First-principles data

When CaMg$_5$As$_4$ [No. 164] (under biaxial strain of +2% in the (0001) plane, other dimensions fixed) is calculated with mBJ, the electron effective mass is 0.44 m₀.
When FePd2PtNi4 [Pmmm] is calculated with MACE-MPA-0 (machine-learned potential), the atomic volume is 12.9 Å³/atom.
When Sr$_3$Au$_2$Sn$_3$Pb [No. 1] (Cm-ordered, unlike-pair fraction 33%) is calculated with DFT (PBEsol), the D(E) averaged from about 0.4 eV below to about 0.4 eV above E$_F$ is 0.421 states/eV per atom.
When ZrRuSi [No. 129] is calculated with MACE-MPA-0 (machine-learned potential), the formation energy from the elements is -0.79 eV atom⁻¹.
We ran MACE-MPA-0 (machine-learned potential) on RuNiPtGa [No. 216] and found that its elastic tensor component C$_{11}$ is 186.3 GPa, its elastic tensor component C$_{12}$ is 216.0 GPa and its elastic tensor component C$_{44}$ is 64.78 GPa.
When ordered AgCNTe$_{0.75}$S$_{0.25}$ [No. 6] ((001) in-plane biaxial strain of +1.5%) is calculated with DFT (r2SCAN) (remark: doubtful), the 589 nm extinction coefficient is 0.043.
We ran DFT (r2SCAN) on SrMgSb [No. 139] (with the lattice vectors of CaMgSb) and found that its calculated bandgap is 0.00 eV.
When Ni2Au [P-3m1] is calculated with PET-OMat-S (machine-learned potential), the atomic volume is 13.5 Å³/atom.
When NiTiO$_3$ [No. 146] is calculated with vdW-DF2 (remark: doubtful: it includes the strain energy of another functional's geometry), the formation energy from the elements is -2.37 eV atom⁻¹. Experiment gives NiTiO3 (R-3) a formation enthalpy of -1202 kJ/mol (298 K, Kubaschewski's thermochemical tables).
We ran hybrid DFT (HSE06) on BaMgAgGa [No. 160] (uniaxially strained by +1.2% along [0001]) and found that its calculated bandgap is 0.00 eV.
We ran r2SCAN+SOC on LaPdPtGe$_2$ [No. 119] and found that its D(E) averaged from about 0.2 eV below to about 0.2 eV above E$_F$ is 0.564 states/eV per atom.
We ran DFT (r2SCAN) on post-perovskite MgGeO$_3$ and found that its median photon energy of the optical transitions is 11.62 eV.
We ran DFT (LDA) on RbIr$_3$O$_6$ [No. 12] and found that its calculated bandgap is 0.00 eV.
When In$_2$AlP$_2$As [No. 156] is calculated with GFN1-xTB (tight binding) (remark: without LO-TO splitting), the ω$_{max}$(Γ) is 386 cm^-1.
When V$_6$NiP [No. 200] is calculated with DFT (r2SCAN), the calculated bandgap is 0.00 eV.
When TlInMnSnI$_6$ [No. 146] is calculated with hybrid DFT (HSE06), the atomic volume is 41.6 Å³/atom.
When NbMoSi$_2$C$_4$ [No. 156] is calculated with DFT (PBEsol), the D(E) averaged from about 0.2 eV below to about 0.2 eV above E$_F$ is 0.464 states/eV per atom, the polycrystalline shear modulus in the Voigt-Reuss-Hill approximation is 80.07 GPa, the Hill-averaged Young's modulus is 213.2 GPa, the elastic tensor component C$_{11}$ is 361.2 GPa, the elastic tensor component C$_{12}$ is 129.2 GPa and the elastic tensor component C$_{13}$ is 129.3 GPa.
When Co$_3$Cu$_2$Pd$_2$Ni [No. 115] is calculated with EAM (force field), the lowest optical phonon frequency at Γ (imaginary shown as negative) is 109.0 cm^-1.
We ran rMS-RPBEl on CaAu$_5$Si$_2$ [No. 71] and found that its D(E) averaged from about 0.2 eV below to about 0.2 eV above E$_F$ is 0.308 states/eV per atom.
When Ba$_2$HgMoO$_6$ [No. 87] is calculated with optB88-vdW, the electron effective mass is 0.40 m₀.
We ran AM05 on TaAgCu [No. 129] and found that its D(E) averaged from about 0.2 eV below to about 0.2 eV above E$_F$ is 0.426 states/eV per atom.
We ran rev-vdW-DF2 on ZrSeTe [No. 2] and found that its formation energy from the elements is -1.13 eV atom⁻¹.
When Mg$_7$Tl [No. 187] is calculated with hybrid DFT (HSE06) (remark: doubtful: it includes the strain energy of another functional's geometry), the formation energy from the elements is -0.02 eV atom⁻¹.
When VSn$_2$S$_3$Te$_2$Se [No. 8] is calculated with rev-vdW-DF2, the formation energy from the elements is -0.40 eV atom⁻¹.
We ran optB86b-vdW on AgAlTe2 [I-42d] (+1.5% biaxial strain in the (100) plane) and found that its calculated direct band gap is 1.100 eV. As measured, unstrained AgAlTe2 (chalcopyrite, I-42d) has a band gap of 2.27 eV (300 K).
When Ag4In3Sn3 [P2/c] is calculated with DFT (r2SCAN), the average nearest-neighbor distance at the 11-coordinate Ag site is 3.159 Å.
When Mg$_2$PbH$_6$ [No. 162] is calculated with DFT (PBEsol), the lowest optical phonon frequency at Γ (imaginary shown as negative) is 76.65 cm^-1.
We ran BEEF-vdW on Ru$_2$Ag$_2$Co [No. 160] (remark: doubtful: it includes the strain energy of another functional's geometry) and found that its formation energy from the elements is 0.31 eV atom⁻¹.
When MnRu$_2$As [No. 123] (↑↑↓ spin order) is calculated with DFT (PBEsol) (remark: doubtful), the ΔE vs. the calculation with initially parallel spins is 47.03 meV per Mn atom.
We ran DFT (PBEsol) on RbTlSc2S4 [P-6m2] and found that its bulk modulus B$_0$ is 55 GPa.
We ran DFT (r2SCAN) on LaYAl2O6 [Imm2] (at 9 GPa) and found that its electron effective mass is 0.72 m₀.
When ordered InP$_{0.25}$Sb$_{0.75}$ [No. 160] is calculated with PET-OMat-S (machine-learned potential), the bulk modulus B$_0$ is 40 GPa.